Calculated properties

DFT-r2SCAN gives RuCa3LiO6 (R-3c) a net spin moment of 0.00 Bohr magnetons per atom.
DFT-PBEsol predicts that ZnAu3Ba2 (P-6m2) has an intrinsic (phonon-limited) resistivity along the easy transport direction at 300 K of 40.15 uOhm cm, a ratio of the largest to the smallest principal resistivity of 1.90, an electron-phonon resistivity at 77 K in the Ziman approximation of 10.86 uOhm cm, a phonon-limited temperature coefficient of resistivity α (300 K) of 0.34 % per K, a τ_Drude(300 K) of 7.3 fs and a DFT-PBEsol intraband plasma frequency of 3.74 eV.
r2SCAN+rVV10 gives Sn2Pt3Te2 (P-3m1) an integrated solar absorptance A_sol of an optically flat surface of 40 %, a localised surface plasmon Q factor (−ε1/ε2) for 1064 nm light of 0.18, a spectral reflectance at 1064 nm of 61 %, a daylight transmittance at a film thickness of 10 nm of 28 %, a reflectivity difference ΔR between polarisations at λ = 1064 nm of 13 points and an intermediate principal plasma energy normalized to the largest of 1.
DFT-HSE06 gives PNS2 (C2) a calculated minimum vertical gap between the valence and conduction bands of 3.15 eV.
r2SCAN with independent particles and HSE06's gap, where absorption reaches 1 per μm gives ZrSr2TeO6 (R-3) (remark: by direct transitions alone, 0.09 eV above the indirect gap) a threshold energy hν for an absorption coefficient of 1 per micron of 2.86 eV.
r2SCAN+rVV10 gives AlLiCl4 (P2/c) a volume per atom of 19.7 Å³ per atom. As measured, AlLiCl4 (P21/c) has a volume of 24.63 Å³/atom (diffraction).
DFT-r2SCAN gives In3Li2 (P4/mmm) a net spin moment of 0.00 Bohr magnetons per atom.
DFT-r2SCAN predicts that MnLiB4 (Immm) has a density ρ of 3.66 g/cm3, an E_coh per atom of 5.13 eV per atom and a DOS at the Fermi level of 0.251 per eV per atom.
r2SCAN+D4 predicts that ZrCl2F (Cmcm) has a minimum plasma energy over polarizations of 0.03 eV, a localised surface plasmon Q factor (−ε1/ε2) for 633 nm light of 0.00, a spectral reflectance at 633 nm of 35 % and an integrated solar absorptance A_sol of an optically flat surface of 70 %.
optB86b-vdW predicts that MgPb3I8 (R-3m) has a net spin moment of 0.00 Bohr magnetons per atom.
G0W0 from r2SCAN (with r2SCAN's spin-orbit coupling added) predicts that PbNaF3 (R3c) has a minimum vertical band gap from one-shot GW with spin-orbit coupling of 7.08 eV and a smallest vertical gap minus band gap by single-shot GW including spin-orbit effects of 0.04 eV.
isotropic Eliashberg theory in PBEsol gives Tc4ZrHf (F-43m) a superconducting Tc within the isotropic approximation to Eliashberg theory of 16.8 K.
Boltzmann equation in PET-OMat, on a structure that the potential relaxed and DFT didn't gives LuLaP2O8 (Pc) (temperature: 300) an orientationally averaged κph at T = 300 K from the BTE with MLIP force constants of 1.91 W/mK, a BTE-calculated κ_latt in the direction of easiest heat flow at 300 K (ML interatomic potential) of 2.26 W/mK, a κL along the lowest-κ direction at 300 K (MLIP, BTE) of 1.73 W/mK, a lattice thermal conductivity anisotropy ratio κ_max/κ_min at 300 K (BTE, machine-learned potential) of 1.31, a Tr(κL)/3 of the isotope-pure crystal at 300 K from the phonon Boltzmann equation with an ML interatomic potential of 1.92 W/mK and an avg. phonon linewidth/frequency (300 K, BTE, ML potential) of 2.5 %.
r2SCAN+rVV10 gives RbBr2F (Cmcm) a net spin moment of 0.00 Bohr magnetons per atom.
r2SCAN+D4 gives LiGe2BrCl2 (P-3m1) a smallest principal effective mass of holes of 0.44 mₑ, a vertical energy spacing from the valence band edge to the next band below of 0.00 eV and an average in-plane me* of 0.05 mₑ.
r2SCAN+rVV10 predicts that AuI2Br (P41212) has a calculated energy gap of 0.51 eV.